Computed values

compound; space group; case; functional; remark; valence band maximum below the vacuum level [eV]; measured
open-framework silicon (Si24); Cmcm, no. 63; (001) slab, 6.3 Å thick hydrogen-passivated film; DFT-HSE06; -; 4.88; -
germanium phosphide (GeP); -; freestanding sheet; DFT-HSE06; -; 6.06; -
HfSiO4; I41/amd; (110) surface, 9.4 Å film; DFT (LDA); -; 8.19; -
silicon dioxide (SiO2); -; (110) slab, ≈12 Å thick, O → S substitution at the outermost O sites; PBE+D3(BJ); -; 7.11; -
ilmenite-type zinc metastannate; R-3, no. 148; (10-11) slab, 8.8 Å thick film; DFT-PBE; -; 6.82; -
cuprite (dicopper oxide); -; (111) slab, 5.0 Å thick film; DFT-PBE; -; 5.24; ionisation energy = 5.54 eV (cuprite, simple cubic, (111) face, 300 K, photoemission with 6 eV laser light)
1T-PtSSe; -; freestanding sheet, N = 2 layers; DFT-PBEsol; doubtful; 5.71; -
InGaS2; P63mc; sheet, 2 layers; DFT (LDA); doubtful; 6.45; -
AlH3; Pnnm; (010) surface, 11.0 Å film; DFT-PBE; -; 6.27; -
InN; F-43m; (110) surface, 3.6 Å film; DFT-HSE06; -; 6.04; -
K2S3; Cmc21; (100) surface, 11.0 Å film; DFT-PBE; -; 4.70; -
boron nitride (BN); P-6m2, no. 187; freestanding sheet, N = 3 layers; DFT-HSE06; -; 6.54; -